crystal & symmetry & case & theory & theoretical energy gap [eV] & measured \\
\hline
CoAu₂CdZn₄ & R3̄m & - & PBEsol & 0.00 & - \\
ScInN₂ & P4/mmm & uniaxial strain ε = -2% along [110] & PW91 & 0.45 & - \\
Ba2YNbO6 & Fm-3m & +2% biaxial strain in the (111) plane, other dimensions held & HSE06@PBE & 4.74 & unstrained Ba2YNbO6 (Fm-3m): band gap = 3.8 eV (powder, diffuse reflectance) \\
HfZrMoN3 & P3m1 & +1.2% biaxial strain in the (0001) plane & LDA & 0.00 & - \\
Sn₂GeSi & P4̄m2 & - & HSE06 & 0.58 & - \\
SnSiGe₂ & R3m & - & PBEsol & 0.00 & - \\
Al₃InP₂As₂ & Fmm2 & - & rSCAN & 1.61 & - \\
Sn₄S₇Se & P3m1 & uniaxial strain ε = +4.5% along [0001] & HSE06 & 1.25 & - \\